Computed values

tetragonal CuIn2PS2 (space group I-4m2) / HSE06 / calculated smallest direct gap 0.98 eV / calculated fundamental gap including spin–orbit effects 0.98 eV
hexagonal Sr3AlN3 (space group P6_3/m) / HSE06 / calculated smallest direct gap 1.41 eV / calculated fundamental gap including spin–orbit effects 1.37 eV
triclinic GaSiO3 (space group P1) / HSE06 / calculated smallest direct gap 4.64 eV
trigonal K3FeAs2O6 (space group P-3m1) / HSE06 / calculated smallest direct gap 2.56 eV / mass density 3.69 g cm⁻³ / ΔE vs. competing phases 52 meV per atom
YS2 (space group C2/m) / r2SCANh / calculated smallest direct gap 3.10 eV / calculated fundamental gap including spin–orbit effects 2.83 eV / mass density 3.69 g cm⁻³ / ΔE vs. competing phases 2 meV per atom; vs experimental value: YS2 (phase not stated): density = 4.25 g/cm³
triclinic ordered AuBr0.5Cl1.5 (space group P-1) / HSE06 / calculated smallest direct gap 0.40 eV
CoC4H2O4·3H2O (space group P-1) / HSE06 / calculated smallest direct gap 3.52 eV
monoclinic Ag2CdSiSe3S (space group Cm) / HSE06 / calculated smallest direct gap 1.59 eV / calculated fundamental gap including spin–orbit effects 1.47 eV
cubic Mg2RuH6 (space group Fm-3m) / HSE06 / calculated smallest direct gap 4.53 eV
monoclinic LiH3As2O7 (space group C2/m) / HSE06 / calculated smallest direct gap 5.84 eV
orthorhombic HgPt3O6 (space group Cmmm) / HSE06 / calculated smallest direct gap 1.14 eV
tetragonal InPS4 (space group I-4) / HSE06 / calculated smallest direct gap 3.62 eV; vs experimental value: band gap = 3.44 eV